Calculated properties

HSE gives Cs6PtSeI2 [P4mm, no. 99] a calculated electronic band gap of 2.5 eV.

HSE06 with spin-orbit coupling predicts that B1 PbSe has a calculated electronic band gap of 0.1 eV. As measured, it has a band gap of 0.27 eV (cubic, 300 K).

r2SCAN+U+rVV10 gives LiVCl3 [P63/mmc, no. 194] a cell volume per atom of 29 Å³ per atom.

r²SCAN predicts that Mn2GeO4 [Fd-3m, no. 227] has a magnetic moment of 0.0 μB/atom.

r²SCAN predicts that MnSc2GaO6 [P-6m2, no. 187] has a magnetic moment of 0.0 μB/atom.

r2SCAN+U predicts that NaAg2MoF6 [Fm-3m] has a crystallographic density Dx of 5.18 g/cm^3 and an E_hull (compound itself excluded from the hull) of 138 meV atom⁻¹.

r²SCAN gives Dy2Mg2AuGe3 [P63/mmc, no. 194] (remark: 4f moments left out) a magnetic moment of 0.0 μB/atom.

GGA-PBE gives Hf2FeCoAs2 [P-4m2] a crystallographic density Dx of 10.37 g/cm^3, an E_hull (compound itself excluded from the hull) of 123 meV atom⁻¹, an atomisation energy per atom of 5.40 eV per atom and an electronic DOS g(EF) of 0.85 per eV per atom.

r²SCAN predicts that Mn6CuSb6 [P-62m, no. 189] has a cell volume per atom of 21 Å³ per atom.

HSE gives LiLa3SiS7 [P63, no. 173] a cell volume per atom of 22 Å³ per atom.

r²SCAN predicts that NiRhZnGa [I-4m2, no. 119] has a compression modulus of 189 GPa.

HSE predicts that CsPbIBr2 [P4/mmm, no. 123] has a calculated electronic band gap of 1.9 eV.

r²SCAN gives K2Na2TiS4 [P-4, no. 81] a formation energy of -1.5 eV per atom.

r²SCAN gives CdAl2SeS3 [R-3m, no. 166] a crystallographic density Dx of 3.99 g/cm^3, an E_hull (compound itself excluded from the hull) of 42 meV atom⁻¹ and an atomisation energy per atom of 3.88 eV per atom.

r2SCAN+rVV10 predicts that ε-FeSi [P213, no. 198] (no spin) has a compression modulus of 249 GPa. In the lab, FeSi (B20, P213) shows a bulk modulus of 160 GPa (powder, neutron diffraction).

GGA-PBE gives Na7Au [Fm-3m, no. 225] a magnetic moment of 0.0 μB/atom.